Simulation summary

Crystal & Space group & experiment & Theory & Atomic volume [Å3/atom] \\
\hline
fluorite PaO$_2$ & - & volume = 13.90 Å³/atom (diffraction) & r2SCAN & 13.4 \\
Rh$_2$ZnGe & Fm-3m & - & r2SCAN+D3(BJ)-ATM & 13.4 \\
BiSbSe$_2$Te & R3m & - & PET-OMAD-S+D3(BJ) (machine-learned potential) & 27.2 \\
Ge$_4$Si & I4$_1$/amd & - & r2SCAN & 22.2 \\